| Compound | Symmetry | Case | Method | Remark | Result | measured |
|---|---|---|---|---|---|---|
| Zr | Fm-3m | - | optB86b-vdW | - | density of states within about 0.2 eV of the Fermi level 1.462 states/eV per atom; mean Fermi velocity 4.977 10⁵ m/s; Drude plasma energy (mean over directions) 6.786 eV; resistivity times mean free path, ρλ (mean over directions) 5.736 10⁻¹⁶ Ω m² | - |
| Heusler LiPd2Ge | Fm-3m | uniaxially strained by -1% along [001] | DFT-PBEsol | without LO-TO splitting | top optical phonon 405 cm-1 | - |
| rhombohedral ScYN2 | R3m | - | DFT-PBEsol | - | mean electron mass 0.90 m_e | - |
| rock-salt HfN | Fm-3m | uniaxially strained by -0.8% along [110] | DFT-PBE | - | volume 11.6 Å³/atom | unstrained HfN (Fm-3m): volume = 11.53 Å³/atom (diffraction) |
| hexagonal TaB2 | - | uniaxially strained by -2.4% along [11-20] | DFT-PBEsol | - | density of states within about 0.2 eV of the Fermi level 0.331 states/eV per atom; mean Fermi velocity 8.789 10⁵ m/s; Drude plasma energy (mean over directions) 9.297 eV; resistivity times mean free path, ρλ (mean over directions) 5.691 10⁻¹⁶ Ω m²; energy relative to the unstrained cell 8.886 meV/atom; uniaxial stress, positive in tension -13.42 GPa | - |
| cubic ordered AlSb0.75As0.25 | P-43m | - | DFT (LDA) | doubtful | mean electronic relative permittivity 11.64; long-wavelength refractive index (mean over directions) 3.412 | - |
| Sc2AlN3 | I4/mmm | +4.5% uniaxial strain along [001], other dimensions held | PBE0 | - | computed band gap 2.19 eV | - |
| cubic In4P3Bi | P-43m | - | DFT-PBEsol | without LO-TO splitting | top optical phonon 287 cm-1 | - |
| cubic NiSi2 | Fm-3m | - | GFN1-xTB (tight binding) | without LO-TO splitting | top optical phonon 187 cm-1 | - |
| rhombohedral ordered AlAs0.5P0.5 | R-3m | - | DFT-r2SCAN | doubtful: it includes the strain energy of another functional's geometry | energy of formation -0.32 eV/atom | - |
| AlB2-type NbB2 | - | +2% isotropic strain within the (11-20) plane | DFT-PBEsol | without LO-TO splitting | top optical phonon 812 cm-1 | - |
| wurtzite InN | P63mc | +2.4% isotropic strain within the (0001) plane | PBEsol on HSE06 bands+SOC | doubtful | hole mobility at 300 K (in the strained plane, on average) 49.16 cm²/(V s) | unstrained InN (wurtzite, P63mc): hole mobility = 30 cm²/(V s) (300 K) |
| hcp Zn | P63/mmc | at 8 GPa | DFT-r2SCAN | without LO-TO splitting | top optical phonon 176 cm-1 | Zn (hcp, P63/mmc) at ambient pressure: highest zone-centre phonon = 4.57 THz, or 152 cm⁻¹ (80 K, Γ3+ mode) |
| trigonal TaV2CN2 | P3m1 | - | PET-MAD-S 1.6 (machine-learned potential) | without LO-TO splitting | top optical phonon 723 cm-1 | - |
| hexagonal AgAlO2 | P63/mmc | - | DFT (LDA) | - | volume 10.5 Å³/atom | volume = 11.09 Å³/atom (diffraction) |
| rhombohedral HfZr2B6 | R-3m | - | PET-OMAD-S (machine-learned potential) | - | energy of formation -1.07 eV/atom | - |
| L10 TiAl | - | under an applied pressure of 4 GPa | PET-OMat-S (machine-learned potential) | - | volume 15.6 Å³/atom | - |
| tetragonal Ge3C | P-4m2 | - | AM05 | - | density of states within about 0.2 eV of the Fermi level 0.110 states/eV per atom | - |
| rhombohedral GeC | R-3m | uniaxially strained by -1.2% along [0001] | PET-OMAD-S (machine-learned potential) | - | energy relative to the unstrained cell 2.821 meV/atom; uniaxial stress, positive in tension -5.771 GPa | - |
| MoP | P-6m2 | +1.6% uniaxial strain along [0001], other dimensions held | AM05 | - | density of states within about 0.2 eV of the Fermi level 0.379 states/eV per atom; mean Fermi velocity 6.372 10⁵ m/s; Drude plasma energy (mean over directions) 5.566 eV; Drude plasma energy (in the basal plane) 5.231 eV; Drude plasma energy (along c) 6.182 eV; resistivity times mean free path, ρλ (mean over directions) 11.06 10⁻¹⁶ Ω m² | - |
| rhombohedral ZrTiC | R3m | - | PW91 | - | density of states within about 0.2 eV of the Fermi level 0.538 states/eV per atom; mean Fermi velocity 3.258 10⁵ m/s; Drude plasma energy (mean over directions) 3.551 eV; Drude plasma energy (in the basal plane) 3.848 eV; Drude plasma energy (along c) 2.866 eV; resistivity times mean free path, ρλ (mean over directions) 14.85 10⁻¹⁶ Ω m² | - |
| tetragonal Hf2Pd | I4/mmm | -1% isotropic strain within the (001) plane | DFT-PBE | - | density of states within about 0.2 eV of the Fermi level 0.660 states/eV per atom; mean Fermi velocity 4.432 10⁵ m/s; energy relative to the unstrained cell 2.382 meV/atom; mean in-plane stress, positive in tension -1.499 GPa | - |
| orthorhombic ZrTa2C3 | Immm | - | PET-OMAD-S (machine-learned potential) | - | shear modulus (Hill average) 154.9 GPa; Young's modulus (Hill average) 391.6 GPa; Poisson's ratio (Hill average) 0.264; longitudinal speed of sound in a polycrystal 6.388 km/s; transverse speed of sound in a polycrystal 3.616 km/s; elastic Debye temperature 531.5 K | - |
| trigonal Ti2O3 | P-3m1 | - | RPBE | - | computed band gap 0.00 eV | Ti2O3 (corundum, R-3c): band gap = 0.2 eV (approximate, semiconducting phase below 390 K) |